| formula | symmetry | case | lab value | theory | remark | result |
|---|---|---|---|---|---|---|
| Zr3Si2 | P4/mbm | (111) face | - | r²SCAN | - | surface formation energy 2.06 J/m2 |
| NaPrSe2 | R-3m | Cl interstitial defect | - | r2SCAN+rVV10 | 4f moments left out | binding energy (BE) of one additional Cl atom -0.76 eV; relaxation volume Ω_rel of an interstitial chlorine atom 40.9 Å³; Cl-induced change in net cell magnetic moment (one atom added) 1 μB |
| La4Bi2Te | I-42d | - | - | r2SCAN+rVV10 | - | formation energy -1.26 eV/atom |
| Sc2Ti3Si4 | Pnma | (031) surface | - | r²SCAN | - | electron work function 4.24 eV |
| K2Cu4S3 | C2/m | - | - | r²SCAN | - | formation energy -0.66 eV/atom |
| TaCo4Ni15 | P4/mmm | - | - | r²SCAN | the magnetic order is undecided | net magnetization 0.00 μ_B/atom |
| Rb2Sn2O3 | R-3m | - | volume = 23.07 Å³/atom (diffraction) | rev-vdW-DF2 | - | volume per atom 23.4 Å^3/atom |
| scheelite-type scandium orthovanadate | I4_1/a | - | ScVO4 (I41/amd): optical gap = 3.49 eV (77 K, lowest band of the luminescence excitation spectrum) | an optimally tuned hybrid | - | calculated bandgap energy 4.15 eV |
| NaZnP | P6_3/mmc | - | - | r²SCAN | - | net magnetization 0.00 μ_B/atom |
| Ba3Sc2O5Te | P4/mmm | neutral vacancy on the O sublattice | - | r²SCAN | - | vacancy-induced Δμ_tot 0.00 μB |
| BiGaO3 | Pcca | (101) surface | - | r2SCAN+rVV10 | - | surface formation energy 0.90 J/m2 |
| CaCoOS | P63mc | - | - | r2SCAN+rVV10 | - | formation energy -1.89 eV/atom |
| Sr2CuN2 | I4/mmm | (110) face | - | r2SCAN+rVV10 | - | surface formation energy 0.75 J/m2 |
| NbPd6In | P4/mmm | - | - | r²SCAN | - | ρ_calc 11.26 g/cm3; energy above the convex hull of competing phases -11 meV atom⁻¹; E_coh per atom 4.68 eV/atom; DOS at EF 0.16 per eV per atom |
| Bi3VO7 | P-1 | interstitial C | - | the study of a defect in HSE06 (with r2SCAN's lattice and size correction) | - | HSE06 energy separation between the deepest defect level and the nearest band edge 1.33 eV |
| Ca7SnSi8Te8O48 | P312 | - | - | r2SCANh | - | calculated bandgap energy 3.25 eV |
| InSiS3 | R-3 | - | - | r2SCAN+rVV10 | - | ionisation energy of a hydrogen-like donor 35.4 meV; donor Bohr radius 19.7 Å; ε_static (point-charge screening) 10.5 |
| Ta8Ru32Zn24C | I4mm | no spin | - | r²SCAN | - | ρ_calc 11.56 g/cm3; E_coh per atom 4.87 eV/atom; DOS at EF 1.008 per eV per atom |
| Ga2Si2O7 | P2_1/c | vacancy on the O sublattice | - | r2SCAN, against HSE06's band edges | - | donor energy level below the bottom of the conduction band 2.66 eV; depth of the defect's deepest level from the nearer band edge 2.66 eV |
| anhydrous magnesium perchlorate | P2_1/c | - | formation enthalpy = -135.97 kcal/mol (298 K) | r2SCAN+rVV10 | - | formation energy -0.59 eV/atom |
| Ag2MgGeS4 | Pc | (010) face | - | r²SCAN | - | adsorption energy of intact H2 (r²SCAN) -0.12 eV |
| In2AlP3 | I-4m2 | (101) face | - | r²SCAN | may be polar | surface formation energy 1.08 J/m2 |
| Pm2SeO6 | P2_1/c | - | - | the free ion's multiplets | - | theoretical free-ion effective moment per f ion at 300 K 2.9 μB |
| CaAg6Ga2 | P4/mmm | (112) face | - | r²SCAN | - | surface formation energy 0.87 J/m2 |
| PbMn24Si7O32F16 | Cm | - | - | r2SCAN+U | - | volume per atom 12.2 Å^3/atom |
| ordered CdTe0.25Se0.75 | Pmm2 | - | - | HSE06 with spin-orbit coupling where it matters, averaged at 300 K, over all directions | - | direction-averaged hole mass from HSE06 0.47 m0 |
| Cd2InBi5 | Cm | - | - | RPBE | on (20−1) | double-layer capacitance (RPBE) 17.1 μF/cm²; potential of zero charge (RPBE) -0.94 V |
| Cu3AlSe4 | I-42m | (111) face | - | r²SCAN | - | surface formation energy 0.53 J/m2 |
| B4 magnesium selenide | - | - | MgSe (zincblende, F-43m): band gap = 4.0 eV | G0W0 with spin-orbit coupling | - | calculated bandgap energy 4.51 eV |
| Mg7Tl5 | Cmmm | - | - | r²SCAN | - | formation energy -0.03 eV/atom |
| NdGa3 | P6_3/mmc | (10-11) face | - | r²SCAN | - | surface formation energy 1.11 J/m2 |
| Fe3Co | P4/mmm | (311) face | - | r²SCAN | - | electron work function 4.16 eV |